## In2Al3As3P2 in R3m, under biaxial strain of +1% in the (0001) plane, other dimensions fixed
GFN1-xTB (tight binding) results
strain energy per atom: 2.141 meV atom⁻¹
average in-plane stress (tensile positive): 1.464 GPa

## cubic Mn2NiGa
DFT (r2SCAN) results
remark: without LO-TO splitting
highest optical phonon frequency at Γ: 259 cm^-1

## CaLu2Ru in P4/mmm
DFT (PBEsol) results
remark: doubtful
average band velocity magnitude at EF: 2.766 10⁵ m/s

## MgBeZn2Te4 in P3m1
HISS+SOC results
calculated Eg^dir: 2.656 eV

## Sn5SSeTe3 in Cm
DFT (r2SCAN) results
Debye temperature (elastic): 187.3 K

## Cd2MnS3 in P6_3mc, +3% biaxial strain parallel to (11-20)
hybrid DFT (HSE06) results
remark: not the ground state
out-of-plane strain normal to (11-20): -2.964 %

## TaRu5Si4 in P4/mmm
DFT (r2SCAN) results
cell length a: 2.912 Å
c: 15.31 Å
density: 10.21 g/cm³
average nearest-neighbor distance ⟨dNN⟩: 2.515 Å

## La4Ga2Si3Ge3 in C2
DFT (PBEsol) results
V/N: 22.1 Å³/atom

## PTeS in C2/m
DFT (PBEsol) results
wavenumber of the lowest-lying optical phonon at the Brillouin zone centre (negative if imaginary): -70.23 cm^-1

## AuCuHgSnS4 in I-4
DFT-LDA results
V/N: 21.6 Å³/atom

## Hf4N2AsSb in P-6m2
DFT-LDA results
V/N: 15.3 Å³/atom

## rocksalt InN, -2.4% biaxial strain parallel to (110)
SOGGA results
calculated band-gap energy: 0.19 eV
measured: unstrained InN (P63mc): band gap = 0.7 eV (approximate)

## Fr2CaZnI6 in P-3m1
hybrid DFT (HSE06) results
calculated band-gap energy: 3.13 eV

## Sr3AlO in Pm-3m, on the lattice of Sr3InO
hybrid DFT (HSE06) results
electronic DOS in a window of about ±0.2 eV centered on the Fermi energy: 0.742 states/eV per atom

## Pt5Tl in Cmmm
PET-OMAD-S (machine-learned potential) results
K0: 221 GPa

## LaAl2Sb in P4/mmm
r2SCAN+SOC results
V/N: 24.1 Å³/atom

## half-Heusler HfRhBi, at the lattice parameters of HfRhSb
DFT (r2SCAN) results
remark: without LO-TO splitting
highest optical phonon frequency at Γ: 207 cm^-1

## Er4Au3Li in P4/mmm
PET-OMat-S (machine-learned potential) results
remark: not the ground state
wavenumber of the lowest-lying optical phonon at the Brillouin zone centre (negative if imaginary): 33.09 cm^-1

## Zr2W2C3 in Imm2, at the lattice parameters of Ti2W2C3
DFT (r2SCAN) results
electronic DOS in a window of about ±0.2 eV centered on the Fermi energy: 0.345 states/eV per atom

## AsP in P-3m1
r2SCAN+D3(BJ) results
cell length a: 3.436 Å
c: 8.961 Å
density: 3.839 g/cm³
average nearest-neighbor distance ⟨dNN⟩: 2.369 Å
mean As–neighbor distance (3 nearest neighbors): 2.369 Å

## Mg2CdN2 in I4/mmm
DFT (r2SCAN) results
remark: without LO-TO splitting
highest optical phonon frequency at Γ: 639 cm^-1

## MgNbIrNi in F-43m
DFT (r2SCAN) results
calculated band-gap energy: 0.00 eV

## LiFeF6 in R-3, at the lattice parameters of LiOsF6
rVV10+U results
magnetization M: 0.38 μ_B/atom

## c-BN, ε_[111] = -0.5%, uniaxial
DFT (PBEsol) results
remark: without LO-TO splitting
highest optical phonon frequency at Γ: 1063 cm^-1
measured: unstrained BN (zinc blende (cubic), F-43m): highest zone-centre phonon = 1056 cm⁻¹ (Raman scattering)

## Fe4AlGaB4 in C2/m
DFT-LDA results
remark: doubtful: it includes the strain energy of another functional's geometry
E_form: -0.35 eV atom⁻¹

## Mg2HgTe3 in Cc
PBEsol+D3 results
E_form: -0.55 eV atom⁻¹

## Si in C2/m, ε_[100] = +2%, uniaxial
DFT-LDA results
calculated band-gap energy: 0.23 eV
measured: unstrained Si (diamond cubic, Fd-3m): band gap = 1.1 eV

## T′-phase La2CuO4
DFT (PBEsol) results
V/N: 14.0 Å³/atom
measured: La2CuO4 (Cmce): volume = 13.63 Å³/atom (diffraction)

## WPt5 in P-62m, +3% strain along [1-100], no Poisson relaxation
DFT (r2SCAN) results
average nearest-neighbor distance ⟨dNN⟩: 2.764 Å
shortest W–neighbor distance in the first coordination shell: 2.782 Å
maximum distance from W to its first-shell neighbors: 2.872 Å

## W2ZnO4 in Fd-3m
MS-B86bl results
E_form: -0.96 eV atom⁻¹

## ordered Cd0.25Mg0.75O in R-3m
DFT (r2SCAN) results
V/N: 10.2 Å³/atom

## Mn2AlB2 MAB phase in Cmmm, +2% biaxial strain parallel to (001)
MACE-MPA-0 (machine-learned potential) results
wavenumber of the lowest-lying optical phonon at the Brillouin zone centre (negative if imaginary): 181.2 cm^-1